Calculated properties

* Mn$_2$AsCl (space group #156): DFT-PBEsol (remark: not the ground state) volume 23.3 Å3/atom
* In$_2$Ga$_2$Se$_3$Te (space group #156): PBE+D4 volume 28.4 Å3/atom
* InAgO (space group #67): PW91 volume 18.9 Å3/atom
* r-BN (space group R3m): GFN1-xTB (tight binding) volume 9.2 Å3/atom; vs observed: BN (F-43m): volume 5.91 Å³/atom (diffraction)
* NbMoNi$_6$ (space group #187): DFT (LDA) volume 11.4 Å3/atom
* ordered Mg$_{0.75}$Zn$_{0.25}$O (space group #65): PBE+D3(BJ) volume 9.6 Å3/atom
* L12 Pd$_3$Au, (110)-plane biaxial strain: +1%: EAM (force field) volume 15.4 Å3/atom
* Cd$_3$MgZn$_2$O$_6$ (space group #157): DFT-PBEsol volume 13.8 Å3/atom